{"compound": "hafnium zirconium nitride (HfZrN₂)", "space_group": "P4/mmm", "method": "GGA-PBE", "bulk elastic modulus [GPa]": 262}
{"compound": "MoWP₃As", "space_group": "Cm", "method": "PET-MAD-S 1.6 (machine-learned potential)", "bulk elastic modulus [GPa]": 155}
{"compound": "tantalum tungsten molybdenum carbide (TaW₂Mo₂C₅)", "space_group": "P-6m2", "system": "ordering with P-6m2 symmetry, 13% of pairs unlike", "method": "PET-MAD-S 1.6 (machine-learned potential)", "bulk elastic modulus [GPa]": 292}
{"compound": "L12 PtNi₃", "method": "GGA-PBE", "bulk elastic modulus [GPa]": 206}
{"compound": "MgSiPAs", "space_group": "R3m", "method": "PET-MAD-S 1.6 (machine-learned potential)", "bulk elastic modulus [GPa]": 57}
{"compound": "scandium gallium aluminum oxide (Sc₂GaAlO₆)", "space_group": "R3", "system": "keeping the In₂GaAlO₆ lattice", "method": "SevenNet-0+D3(BJ) (machine-learned potential)", "bulk elastic modulus [GPa]": 158}
{"compound": "manganese mononitride (MnN)", "space_group": "Fm-3m", "method": "GGA-PBEsol", "remark": "not the ground state; doubtful", "bulk elastic modulus [GPa]": 252, "observed": "MnN (I4/mmm): bulk modulus 173 GPa (powder, X-ray diffraction in a diamond anvil cell)"}
{"compound": "lithium gallium indium oxide (Li₂GaInO₄)", "space_group": "C2/m", "method": "PET-OMat-S (machine-learned potential)", "bulk elastic modulus [GPa]": 101}
{"compound": "Al₄P₃As", "space_group": "I-42m", "method": "r²SCAN", "bulk elastic modulus [GPa]": 87}
{"compound": "copper indium antimonide (Cu₃In₃Sb₂)", "space_group": "Pmm2", "method": "MACE-MPA-0 (machine-learned potential)", "bulk elastic modulus [GPa]": 49}
{"compound": "HZO (HfZrO₄)", "space_group": "P-4m2", "method": "GGA-PBE", "bulk elastic modulus [GPa]": 171}
{"compound": "RuCo₂MnNi₄ intermetallic", "space_group": "P-4m2", "method": "PET-OMat-S (machine-learned potential)", "bulk elastic modulus [GPa]": 168}